DFT results

1. rhombohedral LaCu3Te3 (R-3, rhombohedral): r2SCAN+rVV10 calculated band gap 0.83 eV
2. monoclinic Sc6CSe2 (P2_1/c, monoclinic): r2SCAN calculated band gap 0.00 eV
3. orthorhombic WNi2 (Immm, orthorhombic): r2SCAN formation energy -0.04 eV per atom
4. hexagonal InAlO3 (P6_3/mmc, hexagonal): r2SCAN elastic constant (C11) 317 GPa, elastic constant (C12) 158 GPa, elastic constant (C13) 146 GPa, elastic constant (C33) 335 GPa, elastic constant (C44) 126 GPa
5. tetragonal Sc12NiIn3 (P4/mmm, tetragonal): r2SCAN mean Bader basin volume (Sc) 16.5 Å³, mean Bader basin volume (Ni) 32.4 Å³, mean Bader basin volume (In) 40.3 Å³
6. Mg16VAl12 (R3m): r2SCAN states at the Fermi level 0.33 per eV per atom
7. tetragonal Zr2ZnAl (P4/mmm, tetragonal): r2SCAN formation energy -0.37 eV per atom
8. orthorhombic Ba2MnSe3 (Cmcm, orthorhombic): r2SCAN+rVV10 volume 32.2 Å³ per atom [lab value: Ba2MnSe3 (Pnma): volume = 30.18 Å³/atom (diffraction)]